Calculated properties

DFT-r2SCAN gives AlCNb$_{2}$ MAX phase (P6$_{3}$/mmc) a modulus of elasticity in shear of 120 GPa and an elastic modulus (E) of 296 GPa. As measured, AlCNb2 (P63/mmc) has a shear modulus of 117 GPa (polycrystal, ultrasonic speeds of sound) and a Young's modulus of 286 GPa (polycrystal, ultrasonic speeds of sound).
DFT-r2SCAN predicts that Au2InBi2 (P63mc) (no spin) has a volume per atom of 26 Å3/atom.
r²SCAN+D4 gives rhombohedral BiSbSeTe$_{2}$ (R$\bar{3}$m) a volume per atom of 32 Å3/atom.
r²SCAN+U+rVV10 gives trigonal iron tungsten rhenium chloride (FeW$_{2}$ReCl$_{12}$) (P$\bar{3}$1m) (remark: the magnetic order is undecided) a total magnetic moment per atom of 0.0 μB/atom.